DFT results

| Crystal | Symmetry | System | Theory | Remark | Result | measured |
|---|---|---|---|---|---|---|
| (10-11)-oriented Ni2Cu3 surface | R-3m | 6.4 Å thick film | PBE | doubtful: it includes the strain energy of another functional's geometry | surface energy σ 1.91 J m-2 | - |
| BaMgC2O6 | R-3m | (11-20) surface, 10.2 Å film | PBE+D3(BJ) | - | VBM depth below vacuum 6.42 eV | - |
| (100)-oriented W5Mo2 surface | Fmmm | 4.8 Å thick film | PBE | - | surface energy σ 3.74 J m-2 | - |
| (100)-oriented Sc4AlN5 surface | C2/m | 9.0 Å thick film | SevenNet-0 (machine-learned potential) | - | surface energy σ 2.92 J m-2 | - |
| (11-20)-oriented La3YO6 surface | P3m1 | 3.8 Å thick film | SevenNet-0+D3(BJ) (machine-learned potential) | - | surface energy σ 1.10 J m-2 | - |
| PbGeSi14 | P-42m | In substituting for Si (site 5 of 5), 1 in 28 | optB88-vdW | doubtful | total magnetic moment per cell 0.035 Bohr magnetons; largest local magnetic moment (spin contribution) 0.005 Bohr magnetons | - |
| MnFeCoNi5 | P4/mmm | neutral Co-on-Ni antisite (next to 4 Mn and 8 Ni), 32-atom cell, from the pure elements | r²SCAN+rVV10 | doubtful: it includes the strain energy of another functional's geometry | formation enthalpy 0.28 eV | - |
| alpha-silicon nitride | P31c | - | PET-OMat-S+D3(BJ) (machine-learned potential) | - | ΔE_f -1.28 eV atom⁻¹ | formation enthalpy = -850.9 kJ/mol (α) |
| monoclinic germanium arsenide | - | two-dimensional structure, 1 monolayer | rev-vdW-DF2 | - | directional harmonic mean hole mass ⟨1/m_h*⟩⁻¹ 0.328 m_0 | - |
| PdNiSi | P31m | Ge substituting for Si (next to 6 Ni and 3 Pd), 1 in 9 | PBEsol | - | electronic DOS in a window of about ±0.4 eV centered on the Fermi energy 0.279 states/eV per atom | - |
| cubic mercury telluride | F-43m | - | PET-OMat-S+D3(BJ) (machine-learned potential) | - | V/N 35.2 Å³ per atom | volume = 33.50 Å³/atom (diffraction) |
| rutile hafnia | - | neutral missing O atom (V_O), 24-atom simulation cell | PBEsol | - | calculated widest band gap in the vicinity of the Fermi level 2.481 eV; calculated HOMO-LUMO gap 1.001 eV | undoped HfO2 (phase not stated): band gap = 5.6 eV |
| Ti3Co | Pm-3m | - | PET-OMat-S (machine-learned potential) | doubtful: the cell and its end members may not have kept one structure | ΔE_mix vs. Fm-3m Ti and Fm-3m Co -61.76 meV/atom | - |
| TiAlO3 | R3c | - | PBEsol | - | V/N 9.5 Å³ per atom | - |
| (0001)-oriented Ta2NbCo9 surface | P-3m1 | 6.3 Å thick film | PBE | - | mean nearest-neighbour distance 2.521 Å; slab thickness between the outermost nuclei 4.103 Å; shortest interatomic distance 2.519 Å | - |
| (110)-oriented TiVCN surface | P4/mmm | 10.4 Å thick film | PBEsol | - | electronic DOS in a window of about ±0.2 eV centered on the Fermi energy 0.565 states/eV per atom | - |
| (11-20)-oriented PtAg3Cu4 surface | R3m | 4.1 Å thick film | EAM (force field) | - | surface energy σ 1.59 J m-2 | - |
| GaBP2 | R3m | - | r²SCAN | - | directional harmonic mean hole mass ⟨1/m_h*⟩⁻¹ 0.259 m_0 | - |
| CoNiSi4 | R-3m | - | PBE | - | a-axis length 3.803 Å; unit cell dimension c 18.67 Å; crystal density 4.899 g/cm^3; mean nearest-neighbour distance 2.311 Å; shortest interatomic distance 2.296 Å | - |
| (110)-oriented CoAg surface | P4/nmm | 5.8 Å thick film | EAM (force field) | - | surface energy σ 1.28 J m-2 | - |
| Sc3MgC | Pm-3m | - | vdW-DF-cx | - | electronic DOS in a window of about ±0.4 eV centered on the Fermi energy 0.989 states/eV per atom; Hill shear modulus 49.69 GPa; modulus of elasticity (Hill average) 125.2 GPa; elastic tensor component C11 132.0 GPa; elastic tensor component C12 64.64 GPa; elastic tensor component C44 64.48 GPa | - |
| Si2GeO6 | C2 | neutral interstitial F (F_i), 36 atoms per supercell, pure elements as reference | SevenNet-l3i5 (machine-learned potential) | - | formation enthalpy 0.02 eV | - |
| Al5In3Ga2As10 | Pm | - | LAK | - | electron effective mass m* 0.10 m_0 | - |
| PtAs2 | P-3m1 | neutral Pt vacancy, 27-atom cell | PBE+D3(BJ) | - | electronic DOS in a window of about ±0.4 eV centered on the Fermi energy 0.381 states/eV per atom | - |
| SnGeSb4Se8 | - | two-dimensional structure | PBEsol | - | VBM depth below vacuum 5.14 eV | - |
| Ga2AlInO6 | Cm | Si substituting for Ga (4-fold site), 1 in 6 | PBE | - | a-axis length 12.79 Å; b-axis lattice constant 3.139 Å; unit cell dimension c 5.940 Å; mean distance between the dopant and its 4 nearest neighbours 1.665 Å; ΔV/V (per-atom volumes) 0.528 % | - |
| Ti4Ge3Si5 | C2 | - | r²SCAN | - | electronic DOS in a window of about ±0.4 eV centered on the Fermi energy 0.339 states/eV per atom | - |
| WSSe | - | neutral S antisite on the W site (S_W) in a sheet, 36-atom simulation cell | HSE06@PBE | doubtful | electron affinity (EA) 4.81 eV | - |
| wurtzite cadmium sulphide | - | - | PBEsol | - | V/N 24.8 Å³ per atom | volume = 25.12 Å³/atom (diffraction) |
| GaAlO3 | R32 | neutral Ga vacancy, 40-atom cell | r²SCAN | - | average outward relaxation of the first-neighbor shell around the defect 0.146 Å; largest displacement of a host atom 0.369 Å | - |
| AuPTeI | Pmc2_1 | - | PBEsol | - | electronic DOS in a window of about ±0.4 eV centered on the Fermi energy 0.434 states/eV per atom | - |
| α-MoSi2 | I4/mmm | (110) surface, 11.3 Å film | LDA | - | WF 4.44 eV | MoSi2 (I4/mmm): work function = 4.5 eV (approximate mid-value of reported values) |